First-principles data

According to r²SCAN, ScAuGe (P63mc, hexagonal) has a lattice parameter a of 4.323 Å, a c of 6.915 Å, a ρ_calc of 9.333 g/cm³ and an average nearest-neighbor distance of 2.676 Å. In the lab, it shows a = 4.308, c = 6.846 Å (X-ray diffraction).
At the PBEsol level, ordered Mg0.5Zn0.5O (P-6m2, hexagonal) (biaxial ε∥ = -1%, (0001) plane) shows a lattice parameter a of 3.440 Å, a c of 4.321 Å, a ρ_calc of 4.562 g/cm³, an average nearest-neighbor distance of 1.986 Å, a distance from oxygen to the closest atom in its first coordination shell of 1.986 Å and a longest O bond length in the first coordination shell of 2.161 Å.
At the PBEsol level, Ti2InC (P63/mmc, hexagonal) (biaxial ε∥ = +2%, (0001) plane) shows a lattice parameter a of 3.170 Å, a c of 13.91 Å, a ρ_calc of 6.108 g/cm³, an average nearest-neighbor distance of 2.349 Å, a distance from titanium to the closest atom in its first coordination shell of 2.129 Å and a longest Ti bond length in the first coordination shell of 2.129 Å. Experimentally, unstrained Ti2InC (MAX phase, P63/mmc) has a = 3.13, c = 14.06 Å. Experimentally, unstrained Ti2InC (P63/mmc) has a density of 6.2 g/cm³ (theoretical density from lattice parameters).
At the PBEsol level, C54 titanium disilicide shows a lattice parameter a of 4.758 Å, a unit cell dimension b of 8.177 Å, a c of 8.507 Å, a ρ_calc of 4.176 g/cm³, an average nearest-neighbor distance of 2.524 Å and a distance from titanium to the closest atom in its first coordination shell of 2.537 Å. When it is measured, a = 4.8, b = 8.268, c = 8.552 Å (diffraction, on the paper's own axes) and the density is 4.15 g/cm³ (orthorhombic).
At the PBEsol level, lithium zinc nitride (F-43m, cubic) shows a lattice parameter a of 4.859 Å, a ρ_calc of 4.997 g/cm³, an average nearest-neighbor distance of 2.104 Å, a distance from zinc to the closest atom in its first coordination shell of 2.104 Å and a longest Zn bond length in the first coordination shell of 2.104 Å. Experiment gives it a = 4.877 Å (C1_b, ordered) and a density of 4.61 g/cm³ (antifluorite type).
According to r²SCAN, vacancy-ordered double perovskite rubidium hexabromostannate (Fm-3m, cubic) has a lattice parameter a of 10.75 Å, a ρ_calc of 4.110 g/cm³ and an average nearest-neighbor distance of 2.884 Å. Experiment gives it a = 10.64 Å.
According to PBEsol, CaZn2P2 (P-3m1, trigonal) (pressurized to 20 GPa) has a lattice parameter a of 3.780 Å, a c of 6.239 Å, a ρ_calc of 5.007 g/cm³, an average nearest-neighbor distance of 2.375 Å, a distance from calcium to the closest atom in its first coordination shell of 2.689 Å and a longest Ca bond length in the first coordination shell of 2.689 Å. Measurements on CaZn2P2 (P-3m1) at ambient pressure find a = 4.038, c = 6.836 Å (diffraction).
According to PBEsol, wurtzite boron phosphide (P63mc, hexagonal) (pressurized to 3 GPa) has a lattice parameter a of 3.164 Å, a c of 5.251 Å, a ρ_calc of 3.047 g/cm³, an average nearest-neighbor distance of 1.943 Å, a distance from boron to the closest atom in its first coordination shell of 1.943 Å and a longest B bond length in the first coordination shell of 1.964 Å. Experimentally, BP (sphalerite, F-43m) at ambient pressure has a density of 2.89 g/cm³ (300 K, pycnometry).
At the PBEsol level, cubic aluminum arsenide (biaxial ε∥ = +1%, (111) plane) shows a lattice parameter a of 5.709 Å, a ρ_calc of 3.638 g/cm³, an average nearest-neighbor distance of 2.462 Å, a distance from arsenic to the closest atom in its first coordination shell of 2.462 Å, a longest As bond length in the first coordination shell of 2.476 Å and a lattice strain Δd/d0 of the (111) planes of -0.532 %. As measured, unstrained AlAs (zincblende, F-43m) has a = 5.661 Å (298 K) and a density of 3.76 g/cm³.
According to PBEsol, ScNi2Ga (Fm-3m) has a lattice parameter a of 5.961 Å, a ρ_calc of 7.278 g/cm³ and an average nearest-neighbor distance of 2.581 Å. As measured, it has a = 6.025 Å.
According to PBEsol, Ti4Al2CN (P-3m1, trigonal) has a lattice parameter a of 3.004 Å, a c of 13.55 Å, a ρ_calc of 4.255 g/cm³ and an average nearest-neighbor distance of 2.263 Å. In the lab, Ti2AlC0.5N0.5 (alloy, 211 MAX phase, P63/mmc) shows a density of 4.2 g/cm³.
According to PBEsol, indium antimonide-I has a lattice parameter a of 6.520 Å, a ρ_calc of 5.670 g/cm³, an average nearest-neighbor distance of 2.823 Å and a mean separation ⟨d⟩ between antimony and its 4 closest neighbors of 2.823 Å. When it is measured, a = 6.48 Å (300 K) and the density is 5770 kg/m³ (cubic -43m).
According to PBEsol, magnesite (magnesium carbonate) (R-3c, rhombohedral) (biaxial ε∥ = -1%, (0001) plane) has a lattice parameter a of 4.602 Å, a c of 15.01 Å, a ρ_calc of 3.052 g/cm³, an average nearest-neighbor distance of 1.450 Å, a distance from carbon to the closest atom in its first coordination shell of 1.291 Å and a longest C bond length in the first coordination shell of 1.291 Å. In experiments on unstrained MgCO3 (magnesite, R-3c), a = 4.633, c = 15.016 Å (synthetic) and the density is 2.958 g/cm³.
According to PBEsol, HfNbN2 (P-6m2, hexagonal) has a lattice parameter a of 3.025 Å, a c of 5.503 Å, a ρ_calc of 11.40 g/cm³ and an average nearest-neighbor distance of 2.211 Å.
At the PBEsol level, TaMo2 (I4/mmm) shows a lattice parameter a of 3.169 Å, a c of 9.565 Å, a ρ_calc of 12.89 g/cm³ and an average nearest-neighbor distance of 2.729 Å.
At the PBEsol level, half-Heusler titanium cobalt antimonide (F-43m, cubic) shows a lattice parameter a of 5.817 Å, a ρ_calc of 7.711 g/cm³ and an average nearest-neighbor distance of 2.519 Å. As measured, TiCoSb (F-43m) has a = 5.882 Å (half-Heusler, MgAgAs type, ceramic, 300 K, X-ray powder diffraction with Ge standard).